1T-SnSSe, isolated sheet, 1 layer / HSE06 hybrid DFT (remark: doubtful) / electron affinity χ 4.88 eV
Cs2SnBr2I4 (I4/mmm, No. 139), Cl_Br, 1 in 8 / DFT (PBE) / substitution energy -0.26 eV
Si (elemental silicon), (111) facet, 15.7 Å film, hydrogen-capped / HSE06 hybrid DFT / VBM depth below vacuum 5.09 eV
Fe2Co3Ni3 (Pmmm) / DFT (PBE) / N(E) within ~0.4 eV of EF 0.885 states/eV per atom / spin polarisation near the Fermi level -53.37 % / largest local spin magnetic moment μ_spin 2.726 μ_B
InAl2P2As (Imm2), neutral As vacancy, 30-atom cell, from the pure elements / MACE-MPA-0 (machine-learned potential) / formation energy E_f 2.15 eV
TiPtGe2 (Pmn21, No. 31), (100) facet, 3.7 Å film / DFT (PBE) / VBM depth below vacuum 4.19 eV
orthorhombic germanium(II) selenide / HSE03 / computed minimum direct band gap 1.291 eV [experimental value: smallest direct gap 1.21 eV (orthorhombic layered, 300 K, photoreflectance)]
AuCu3-type LuGa3, (111) facet, 4.9 Å film / MACE-MPA-0 (machine-learned potential) / surface energy γ 0.88 J/m^2
AlGaMgO4 (R3m, No. 160), (11-20) facet, 7.9 Å film / SCAN / VBM depth below vacuum 6.08 eV
LaB6 (lanthanum hexaboride) (Pm-3m, No. 221) / r2SCAN+D3(BJ) (remark: doubtful: it includes the strain energy of another functional's geometry) / heat of formation -0.64 eV/atom [experimental value: formation enthalpy -400.4 kJ/mol, or -0.5928 eV/atom (298 K, solution calorimetry in Pt)]
Mg6SbAs3 (Cm, No. 8), neutral O_i, 30-atom cell / r2SCAN meta-GGA / largest atomic shift in the host crystal 1.863 angstrom
ZnCdGeSiO6 (R3, No. 146) / SevenNet-0 (machine-learned potential) / θD from elastic constants 419.5 K